Computed values

Sn2CSi (No. 156), +2.4% uniaxial strain along [0001], other dimensions held by r²SCAN → calculated VBM–CBM gap 0.00 eV
SnPtSe4, sheet by GGA-PBE → calculated VBM–CBM gap 0.84 eV
ordered Ga0.25Al0.75As (No. 160) by PW91 → calculated VBM–CBM gap 1.04 eV [lab value: Ga0.25Al0.75As (alloy, F-43m): band gap 2.0 eV (300 K, indirect, Schottky barrier photoresponse)]
ordered Cd0.2Zn0.8S (No. 119) by GGA-PBEsol → calculated VBM–CBM gap 1.73 eV [lab value: Cd0.2Zn0.8S (alloy, F-43m): band gap 3.25 eV (film, 190 nm, optical absorption)]
InGa4As4Sb (No. 160) by GGA-PBEsol → calculated VBM–CBM gap 0.00 eV
PbHfO2S (P4/mmm), at 7.5 GPa by HSE06@PBE → calculated VBM–CBM gap 1.86 eV
HfMoCN (No. 160) by LAK → calculated VBM–CBM gap 0.00 eV
rock-salt LaAs, at 1 GPa by r²SCAN → calculated VBM–CBM gap 0.00 eV